First-principles data

According to AM05, NOTa in C2/m, No. 12 ((001)-plane biaxial strain: -0.8%) has a calculated minimum vertical band gap of 2.416 eV. In the lab, unstrained NOTa (C2/m) shows a smallest direct gap of 2.59 eV (powder, optical). According to HSE06, Ga2Al2As3Sb in Cmm2 (+3% uniaxial strain along [010], other dimensions held) has a calculated minimum vertical band gap of 0.926 eV, a total energy per atom referenced to zero strain of 8.464 meV atom⁻¹ and an applied uniaxial stress (σ > 0 for tension) of 3.603 GPa. According to LAK, RhGaS in Pmn21 (+1% uniaxial strain along [010]) has a calculated minimum vertical band gap of 0.802 eV. At the HSEsol level, AsIn₄N₂P in I4̄, No. 82 ((001)-plane biaxial strain: +1.5%) shows a calculated minimum vertical band gap of 0.314 eV, a total energy per atom referenced to zero strain of 3.248 meV atom⁻¹ and a half-trace of the in-plane stress tensor (compression negative) of 1.750 GPa. According to TPSSh, GaTlF6 in R-3 has a calculated minimum vertical band gap of 4.239 eV. At the rSCAN level, ordered Ga₀.₇₅Al₀.₂₅As₀.₅Sb₀.₅ in Pmm2, No. 25 shows a calculated minimum vertical band gap of 0.495 eV. At the LAK level, As₅BGa₂In₂ in I4̄m2, No. 119 (+4.5% [110] uniaxial strain, lateral dimensions fixed) shows a calculated minimum vertical band gap of 0.210 eV. According to PBEsol+D3, Al₅AsInSb₅ in P3m1, No. 156 has a calculated minimum vertical band gap of 0.470 eV.